Crystal	Symmetry	Theory	Formation enthalpy [eV atom⁻¹]	experiment
cotunnite-type CaH2	Pnma	PBE0	-0.63	formation enthalpy = -186.2 kJ/mol (298 K)
Pb₃Sc₅	P6₃/mcm	HSEsol	-0.63	formation enthalpy = -490.4 kJ/mol (high-temperature direct synthesis calorimetry)
rock-salt EuTe	Fm-3m	r2SCAN+rVV10, corrected for spin-orbit coupling	-1.97	formation enthalpy = -389.9 kJ/mol
K3Cu3Th2S7	Cmcm	vdW-DF-cx	-1.38	-
CsGeB₃O₇	Pna2₁	HSE06+D3	-2.36	-
C15 Al₂Lu	-	MACE-MPA-0 (a learned potential that was trained on PBE), at its own relaxed structure and not DFT's	-0.49	-
manganocolumbite (manganese(II) niobate)	-	BLYP	-2.58	-
TiBi₁₂O₂₀	I23	r²SCAN	-1.49	-
Na₂WO₄ (sodium wolframate)	Fd-3m	optB86b-vdW	-2.29	formation enthalpy = -1547 kJ/mol, or -2.291 eV/atom
MnP-type platinum monogermanide	Pnma	GGA-PBEsol	-0.51	formation enthalpy = -91 kJ/mol, or -0.47 eV per atom (by direct synthesis calorimetry)
Ta₂Rb₃AsS₁₁	Cc	vdW-DF2	-0.97	-
matlockite-type barium fluoride chloride	P4/nmm	HSE06	-3.46	-